r²SCAN+D3(BJ) run on silver indium telluride (R3m, rhombohedral) finished: theoretical band gap = 0.00 eV; vs experiment: AgInTe2 (chalcopyrite, I-42d): band gap 0.97 eV (300 K)
PBE0@PBE run on Li2TaNbN4 (C2/m) finished: theoretical band gap = 2.68 eV
optB88-vdW run on Al1 Cr1 Mn1 Sb1 (001) surface (P2₁, monoclinic), 9.9 Å thick layer finished: theoretical band gap = 0.00 eV
BLYP run on zincblende beryllium selenide (F-43m, cubic) finished: theoretical band gap = 3.01 eV; vs experiment: band gap 4.2 eV
DFT-HSE06 run on tetragonal tungsten trioxide (100) surface (P4/ncc, tetragonal), 10.5 Å thick layer finished: theoretical band gap = 2.77 eV; vs experiment: bulk WO3 (P21/c): band gap 2.7 eV (indirect)
HSE06@PBE run on ordered Mg₀.₅Zn₀.₅Te (11-20) surface (R3m, rhombohedral), 4.4 Å thick layer finished: theoretical band gap = 3.40 eV
DFT-PBE run on Ag1 P1 S3 (110) surface (C2/m, monoclinic), 17.0 Å thick layer finished: theoretical band gap = 1.45 eV
HSE06@PBE run on Mo1 S1 Se1 (Pm, monoclinic) finished: theoretical band gap = 1.14 eV; vs experiment: Mo1 S1 Se1 (P3m1): optical gap 1.68 eV (film, 1 layer, photoluminescence)
DFT (LDA) run on Ge2 Sn1 (11-20) surface (P-3m1, trigonal), 4.3-Å-thick slab passivated with hydrogen finished: theoretical band gap = 1.58 eV
DFT-PBEsol run on Fe1 P1 Sb1 Sc3 Y3 (Pm, monoclinic) finished: theoretical band gap = 0.00 eV
DFT (LDA) run on monoclinic GaTe (C2/m), sheet, 2 layers finished: theoretical band gap = 1.27 eV; vs experiment: GaTe (C2/m): band gap 1.67 eV (nanostructure, 4 layers, room-temperature photoluminescence peak)
HSE06@PBE run on PbSiC2 (P63mc) finished: theoretical band gap = 1.08 eV
HSE03 run on Al3 As2 In3 P3 Sb1 (P31m, trigonal) finished: theoretical band gap = 0.83 eV
HSE06@PBE run on Ge1 O8 Si1 Sn2 (I-4, tetragonal) finished: theoretical band gap = 3.39 eV
revPBE run on rutile molybdenum dioxide (P4₂/mnm, tetragonal) finished: theoretical band gap = 0.00 eV
HSEsol run on cuprite (cuprous oxide) finished: theoretical band gap = 2.10 eV; vs experiment: band gap 2.2 eV (direct)